| Compound | Symmetry | System | Theory | Remark | Result | experimental value |
|---|---|---|---|---|---|---|
| Cd2Hg2SeTe3 | R3m | Al substituting for Hg (next to 4 Te), 1 in 8 | PBE | - | substitution energy -0.39 eV | - |
| perovskite CaMnO₃ | Pnma | (100) face, film thickness 10.6 Å | PBEsol | not the ground state | electron affinity 5.15 eV | - |
| MoSSe | P-6m2 | under +2% of biaxial strain in the (0001) plane | PBE+D2 | - | calculated widest gap near the Fermi level 0.416 eV; calculated gap between filled and empty levels 0.416 eV | MoSSe (Janus 1H monolayer, P3m1): optical gap 1.75 eV (monolayer, 77 K, photoluminescence) |
| Sb₄Se₃Te₃ | Pm | sheet, 1 layer thick | PBE+D3(BJ) | doubtful | ionization potential 4.50 eV | - |
| MgCd₂S₃ | Pmn2₁ | (100) face, film thickness 8.2 Å | PBEsol | - | calculated smallest direct gap 2.127 eV | - |
| BiSb₃Se₂TeS₃ | Cm | - | PET-OMAD-S+D3(BJ) (machine-learned potential) | - | bulk modulus 47 GPa | - |
| CsAlBr₄ | Pnma | - | PBE | - | lattice constant a 12.63 Å; lattice constant b 7.697 Å; lattice constant c 10.30 Å; density 3.179 g/cm³; mean distance to the nearest neighbour 2.590 Å; shortest distance between two atoms 2.316 Å | a = 12.214, b = 7.53, c = 9.929 Å (293 K, diffraction, on the paper's own axes) |
| In₂GaAl₃N₆ | P31m | - | PBE | - | lattice constant a 5.688 Å; lattice constant c 5.356 Å | - |
| NiW | - | (110) film, film thickness ~9 Å | LDA | - | density of states within about 0.2 eV of the Fermi level 0.916 states/eV per atom | - |
| HfZrSe₃Te | Pm | sheet, 2L | PBE | doubtful | density of states within about 0.2 eV of the Fermi level 0.131 states/eV per atom | - |
| NaLi₂N₃C₃O₃ | Cm | - | PBE0@PBE | - | calculated band gap 6.83 eV | - |
| RuIrO₄ | Cmmm | Ir-site Nb, sublattice concentration 1/4 | PBEsol | - | density of states within about 0.4 eV of the Fermi level 0.515 states/eV per atom | - |
| MgAl | R-3m | - | rev-vdW-DF2 | - | bulk modulus 47 GPa | - |
| Na₃PN₂O₆ | Imm2 | - | HSE06 | - | calculated band gap 4.13 eV | - |
| molybdenite (MoS₂) | P6₃/mmc | Mo-site Re, sublattice concentration 1/8 | MACE-MPA-0+D3(BJ) (machine-learned potential) | - | substitution energy 1.28 eV | - |
| NiIr | P4/mmm | - | PBE | - | density of states within about 0.2 eV of the Fermi level 1.282 states/eV per atom; mean Fermi velocity 3.777 10⁵ m/s | - |
| ZnF₂ | P6₂22 | - | PBEsol | - | volume 22.3 Å³/atom | ZnF2 (P42/mnm): volume 11.56 Å³/atom (293 K, diffraction) |
| CdZnO2 | R3m | (11-20) surface, 5.1 Å film | PBE | - | mean distance to the nearest neighbour 1.969 Å; distance between the film's outermost nuclei 3.654 Å; shortest distance between two atoms 1.872 Å | - |
| HfSiC₂ | P3m1 | C-site P (next to 1 Hf and 3 Si), dopant: P, 16.7% | PBE | - | calculated widest gap near the Fermi level 0.895 eV; calculated gap between filled and empty levels 0.000 eV | - |
| Mg₈Te₃SSe₄ | R-3m | - | PBEsol | - | density 4.374 g/cm³; mean distance to the nearest neighbour 2.769 Å; lattice constant a 7.920 Å; lattice constant c 19.40 Å; mean distance from S to its 6 nearest neighbours 2.763 Å; mean distance from Te to its 6 nearest neighbours 2.864 Å | - |
| WMo₂Si₆ | C222 | - | HSE06 | - | calculated widest gap near the Fermi level 0.427 eV; calculated gap between filled and empty levels 0.427 eV | - |
| ZrTi₃O₈ | P2 | neutral Ti self-interstitial, 24-atom cell, chemical potentials of the pure elements | MACE-MPA-0 (machine-learned potential) | - | formation energy -0.27 eV | - |
| Sc₈AlInN₁₀ | P-1 | - | MACE-MPA-0 (machine-learned potential) | - | bulk modulus 199 GPa | - |
| scheelite HfGeO₄ | - | (001) face, film thickness 7.8 Å | PBE | - | surface energy 0.97 J/m2 | - |
| CaF2-type NiSi₂ | - | Ni-site Ru, sublattice concentration 1/8 | PBE | - | substitution energy -0.17 eV | - |
| anti-CdCl2-type Cs₂O | - | (11-20) face, film thickness 8.2 Å | PBEsol | - | surface energy 0.18 J/m2 | - |
| SrSnS₂ | P2₁/c | (010) face, film thickness 11.7 Å | PBEsol | - | surface energy 0.29 J/m2 | - |
| MgGeO3 | C2/m | - | revPBE | doubtful | hole mass (harmonic mean over directions) 5.657 m_e | - |
| TaS₂ | R-3m | S-site Cl (site 2 of 2), sublattice concentration 1/16 | PET-OMat-S (machine-learned potential) | doubtful: it includes the strain energy of another functional's geometry | substitution energy -0.43 eV | - |
| demicheleite-(Cl) (BiSCl) | - | neutral S antisite on the Cl site, 24-site supercell | PBE0 | - | calculated gap between filled and empty levels 1.823 eV; net spin moment of the cell 1 μB; largest spin moment on one atom 0.502 μB | - |
| Mo₃CrN₄ | P-6m2 | - | r²SCAN | doubtful | density of states within about 0.2 eV of the Fermi level 0.498 states/eV per atom | - |
| cubic InP | F-43m | - | r²SCAN | - | volume 25.8 Å³/atom | volume 25.41 Å³/atom (diffraction) |